Na3PSe4 (P-421c)
functional: GGA-PBE
hole mass (harmonic mean over directions): 0.813 m_e

YAlO3 (Imma), Sr substituting for Y, 1 in 8
functional: PET-OMat-S (machine-learned potential)
substitution energy: 2.81 eV

Mg4Zn3O7 (C2/m, no. 12), F at the O position (FO) (site 4 of 4), 1 of 21 replaced
functional: SevenNet-0 (machine-learned potential)
substitution energy: 0.87 eV

rutile WO2 (P42/mnm), (001) surface, 4.1 Å film
functional: GGA-PBE
surface energy: 1.72 J/m²

Cs2SiF6 (Fm-3m, no. 225), Ge at the Si position (GeSi), 1 of 4 replaced
functional: GGA-PBEsol
calculated widest gap near the Fermi level: 6.618 eV
calculated gap between filled and empty levels: 6.618 eV

Hf3ZrO8 (Pmm2, no. 25), F at the O position (FO) (site 2 of 6), 1 of 16 replaced
functional: r²SCAN
remark: doubtful
net spin moment of the cell: 0.000 μB
largest spin moment on one atom: 0.000 μB

Co2Cu (C2/m), (100) surface, 9.0 Å film
functional: GGA-PBE
surface energy: 1.95 J/m²

PtZnSn2 (P-3m1, no. 164)
functional: GGA-PBE
elastic Debye temperature: 179.0 K

Si7Ge (P-43m, no. 215), Ga at the Ge position (GaGe), 1 of 4 replaced
functional: WC
calculated widest gap near the Fermi level: 0.282 eV
calculated gap between filled and empty levels: 0.000 eV

β-GaSe
functional: PBE0
calculated widest gap near the Fermi level: 2.316 eV
calculated gap between filled and empty levels: 2.316 eV
expt.: band gap 2.0 eV

FeB-type TiSi (Pnma), (001) surface, 7.4 Å film
functional: GGA-PBE
surface energy: 2.45 J/m²

OsPt4 (R-3m, no. 166), neutral Os vacancy defect (VOs), 35-atom supercell
functional: r2SCAN+SOC
density of states within about 0.4 eV of the Fermi level: 1.065 states/eV per atom

chalcopyrite BeSiN2, neutral Be-on-Si antisite (BeSi), 32-atom supercell, elemental reference states
functional: GGA-PBEsol
formation energy: 4.98 eV

hcp Sr, (10-10) surface plane, 3.6 Å thin film
functional: r²SCAN
work function: 2.58 eV
expt.: Sr (fcc, Fm-3m): work function 2.74 eV (photoelectric)

Pb5CdS5Te (P1, no. 1)
functional: HSE06@PBE
calculated widest gap near the Fermi level: 1.388 eV
calculated gap between filled and empty levels: 1.388 eV

Al4Sb2AsP (P-42m, no. 111), Cd at the Al position (CdAl), 1 of 16 replaced
functional: DFT-LDA
remark: doubtful: it includes the strain energy of another functional's geometry
substitution energy: 1.10 eV

In2PSb (P3m1, no. 156), neutral P-on-In antisite (PIn) (next to 1 P and 3 Sb), 36-atom supercell, elemental reference states
functional: PET-OMat-S (machine-learned potential)
formation energy: 1.15 eV

WMo (Cmmm, no. 65), (100) surface plane, 9.4 Å thin film
functional: DFT-LDA
calculated band gap: 0.00 eV

HfPdSi (Pnma), Zr substituting for Hf, 25% Zr
functional: GGA-PBE
calculated gap between filled and empty levels: 0.000 eV

C49 HfSi2 (Cmcm), (110) surface, 14.3 Å film
functional: PW91
work function: 2.97 eV
expt.: HfSi2 (Cmcm): work function 4.51 eV (298 K)

Li2CuW2O8 (P-1)
functional: SevenNet-0 (machine-learned potential)
volume: 11.4 Å³ per atom
expt.: volume 10.64 Å³/atom (diffraction)

V6Ni16Si7 G-phase
functional: GGA-PBE
lattice constant a: 11.06 Å
expt.: a = 11.153 Å (Th6Mn23 type (G phase))

TaWN2 (P-6m2), (11-20) surface, 5.8 Å film
functional: GGA-PBE
density of states within about 0.2 eV of the Fermi level: 0.555 states/eV per atom

Fe3CoPdNi (Amm2, no. 38)
functional: SevenNet-l3i5 (machine-learned potential)
volume: 12.3 Å³ per atom